According to r²SCAN, the (112̄0) facet of IrO₃ in R3̄c has an electron work function of 6.79 eV.
At the r2SCAN+rVV10 level, the (010) facet of ordered Sb₂Te₁.₅Se₁.₅ in Cm (remark: perhaps lowered by a distortion) shows a specific surface energy of 0.41 J/m².
According to r²SCAN, Tl3AsSe3 in R3m has a volume of 30.1 Å³ per atom. As measured, it has a volume of 28.50 Å³/atom (diffraction).
At the r²SCAN level, Fe47CuGe16 in I4/mmm shows a maximum local moment m_max of 2.78 μ_B, a magnetization of 1.82 T, an absolute value of the spin polarization at E_F of 7 % and an energy change from FM to the most stable non-FM ordering of 67 meV per magnetic atom.
At the r2SCAN, against HSE06's band edges level, Co at a substitutional site (Co_Si) in Si shows a donor depth below E_c of 0.87 eV, an acceptor ionisation energy (E_A − E_V) of 0.81 eV and a deepest defect transition level, from the nearer of the VBM and CBM of 0.33 eV.
According to derived from a search for surface states (r2SCAN), SrLaCuSe3 in Pnma (remark: may differ on a face or cut of like energy) has a surface-to-bulk band gap ratio (semilocal DFT) of 84 %.
According to the study of adsorption in HSE06 (starting from r2SCAN+rVV10's structures), the (101) facet of AgTa₂Te₄ in C2/m (slab: large) has a CO adsorption energy (HSE06) of -1.07 eV.
At the r²SCAN level, MgMoO₄ in P1̄ shows a magnetic moment per atom of 0.00 μ_B/atom.
According to r²SCAN, ZnTaO₃ in P1̄ (remark: no self-trapped carrier was found) has an electron self-trapping energy of 0.00 eV.
According to r²SCAN, the (001) surface of Ca2MnO4 in I41/acd has a specific surface energy of 0.88 J/m².
According to a learned potential, harmonic, on a structure that the potential relaxed and DFT didn't, MgC2 in P42/mnm has a minimum optical mode frequency at Γ from a machine-learning force field (MLFF, imaginary modes negative) of -106 1/cm, an ω_max(Γ) (MLIP, no LO-TO splitting) of 1963 1/cm, a minimum phonon frequency over cell-doubling q-points with a machine-learned interatomic potential (negative values denote imaginary frequencies) of -111 1/cm, a largest imaginary phonon frequency from a machine-learning potential (given as negative, 0 if none) of -111 1/cm and a maximum phonon frequency (machine-learning potential) of 1964 1/cm.
According to r²SCAN, the (111) facet of Th in Fm3̄m has a specific surface energy of 1.11 J/m².
According to r²SCAN, MgSn2O3 in Pnma has a volumetric mass density of 5.47 g/cm³, a formation energy ΔE_cp relative to the most competing phases of 98 meV per atom and an E_coh per atom of 4.60 eV per atom.
At the r2SCAN+rVV10 level, ruarsite (RuAsS) in P21/c shows an elongation of the crystal's equilibrium form of 1.02, a degree of flatness of the equilibrium particle shape of 1.28, a fractional area of the dominant set of symmetry-equivalent faces on the Wulff polyhedron of 32 %, a Wulff-averaged surface energy of 1.53 J/m², a formation energy at a particle size of 5 nm of -0.423 eV per atom and a sphericity of the equilibrium crystal shape of 0.901.
At the r²SCAN level, the (001) facet of Ruddlesden-Popper Sr₃Fe₂O₆ (remark: with the H2O split) shows an energy change upon H₂O adsorption on a metal or metalloid ion of -0.97 eV and an adsorption energy difference (H₂O minus NH₃) at a metal or metalloid cation site of -0.39 eV.
At the r2SCAN+rVV10 level, Ag₁₆CuHg₈Sn₇Se₈S₂₄ in Cm shows a bulk modulus B of 50 GPa.
According to r²SCAN, MnFe3Si8 in P4/mmm has a volume of 12.4 Å³ per atom.
At the an optimally tuned hybrid with spin-orbit coupling level, bixbyite In2O3 in Ia-3 shows a calculated bandgap of 3.06 eV. As measured, it has an optical gap of 3.7 eV (roughly, the onset of strong absorption, above a weak onset, at an unstated temperature).
At the HSE level, LiPbInO₄ in Imma shows a calculated bandgap of 2.63 eV.
At the r2SCAN+rVV10 level, Sc5TaC4 in Cm shows a maximum local moment m_max of 0.15 μ_B, a magnetization of 0.05 T and an absolute value of the spin polarization at E_F of 7 %.
According to r²SCAN, Zr₅Sb₃S in P6₃/mcm has a ΔE_f of -1.06 eV per atom.
At the r2SCAN, against HSE06's band edges level, Mo on Ge's site in α-Ga4GeO8 in C2/m shows a donor depth below E_c of 1.06 eV and a deepest defect transition level, from the nearer of the VBM and CBM of 1.52 eV.
According to the study of doping limits (r2SCAN, against HSE06's band edges), Mg2GaSbO6 in R3 has a CBM energy minus n-type Fermi-level pinning energy of 1.22 eV and a p-type doping limit above the VBM of 2.31 eV.
At the HSE06+D3 level, In₇Sb₂₄BS₄₈ in Cm shows a calculated band gap with SOC of 1.82 eV, a volumetric mass density of 4.53 g/cm³ and a formation energy ΔE_cp relative to the most competing phases of 118 meV per atom.